DFT results

TlGaSTe (P3m1) (+1% biaxial strain in the (0001) plane) was studied in rev-vdW-DF2, where its average volume per atom equals 30 Å³/atom.
HfFeSi (P4/nmm) was studied in r2SCAN+rVV10, where its average volume per atom equals 15 Å³/atom.
Within AM05, A15 Nb3Al (Pm-3n) is found to have an average volume per atom of 17 Å³/atom.
C10H12N2O8S2 (P-1) (at 1.5 GPa) was studied in HSE06+D3(BJ) (remark: doubtful: the cell isn't fully relaxed), where its average volume per atom equals 10 Å³/atom. Measurements on C10H12N2O8S2 (P-1) at ambient pressure find a volume of 10.53 Å³/atom (diffraction).
CsTlTaCl₆ (P3m1) was studied in r2SCAN-L, where its average volume per atom equals 28 Å³/atom.
Within LDA, Cr₃Ir (Pm3̄m) is found to have an average volume per atom of 12 Å³/atom. Experiment gives Cr3Ir (Pm-3n) a volume of 12.85 Å³/atom (diffraction).
Within r²SCAN, Ba2SO (Pnnm) is found to have an average volume per atom of 27 Å³/atom.
C₁₆H₂₄Cl₄CuN₂ (C2) was studied in r2SCAN+D3(BJ), where its average volume per atom equals 11 Å³/atom. As measured, it has a volume of 11.23 Å³/atom (293 K, diffraction).
Within PET-OMAD-S (machine-learned potential), PbCd₂STe₂ (Imm2) (+0.5% biaxial strain in the (001) plane) is found to have an average volume per atom of 34 Å³/atom.
Within r²SCAN, Mn₄FeRu₃Ni₄Ga₄ (P4̄3m) is found to have an average volume per atom of 12 Å³/atom.
ZnAl₂S₂TeSe (P1) was studied in PBEsol, where its average volume per atom equals 24 Å³/atom.
Ba₅AuZn₄ (P4/mmm) was studied in r²SCAN, where its average volume per atom equals 33 Å³/atom.
LiHgBi (Cmcm) was studied in rev-vdW-DF2, where its average volume per atom equals 24 Å³/atom.
Mg₂GaBiO₆ (R3) was studied in vdW-DF2, where its average volume per atom equals 12 Å³/atom.
Ti3Rh4Ni (P4/mmm) was studied in r²SCAN, where its average volume per atom equals 14 Å³/atom.
Within Stillinger-Weber (force field), CdZn₃Se₃Te (Imm2) is found to have an average volume per atom of 25 Å³/atom.
Within HSE06+D3, Xe (Fmmm) is found to have an average volume per atom of 79 Å³/atom.
Co₅WSi₄ (P4/mmm) was studied in r2SCAN+rVV10, where its average volume per atom equals 11 Å³/atom.
Mn₄Co₈Ge₃Si (R3̄m) was studied in PET-OMat-S (machine-learned potential), where its average volume per atom equals 12 Å³/atom.
CoPt₃ (Pm3̄m) (+2% biaxial strain in the (110) plane) was studied in PBEsol, where its average volume per atom equals 14 Å³/atom. In the lab, unstrained CoPt3 (Pm-3m) shows a volume of 14.06 Å³/atom (diffraction).
Within PET-OMAD-S+D3(BJ) (machine-learned potential), SiSSe (P2₁/c) (+1% uniaxial strain along [001]) is found to have an average volume per atom of 23 Å³/atom.
Within r²SCAN, Co₄PtPd₂Ni₃ (P4mm) is found to have an average volume per atom of 12 Å³/atom.
TaNb5P6 (Amm2) (-2% biaxial strain in the (100) plane) was studied in PBEsol, where its average volume per atom equals 15 Å³/atom.
EuHg (R3̄m) was studied in PBEsol, where its average volume per atom equals 31 Å³/atom. As measured, EuHg (Pm-3m) has a volume of 29.21 Å³/atom (diffraction).
ScAuTe₂ (R3̄m) was studied in HISS, where its average volume per atom equals 26 Å³/atom.
Within PBEsol, V₆GeSi (Pm3̄) (at 6 GPa) is found to have an average volume per atom of 13 Å³/atom.
Within PBEsol, Zr₄CoSi₄ (C2/m) is found to have an average volume per atom of 16 Å³/atom.
Within CHGNet 0.3.0 (machine-learned potential), Ta₈Nb₃ (C2/m) (at 1.5 GPa) is found to have an average volume per atom of 18 Å³/atom.
Within PBEsol, Nb₂Se₅ (Pmma) is found to have an average volume per atom of 26 Å³/atom.
Within rev-vdW-DF2, Ta3SBr7 (Cm) (-3% uniaxial strain along [010]) is found to have an average volume per atom of 25 Å³/atom.
Within PET-OMAD-S (machine-learned potential), Pb₄CdTe₅ (I4/mmm) is found to have an average volume per atom of 32 Å³/atom.
Within PBEsol, Mn₈CoNi₃Al₄ (P4̄3m) (+0.8% uniaxial strain along [110]) (remark: doubtful) is found to have an average volume per atom of 12 Å³/atom.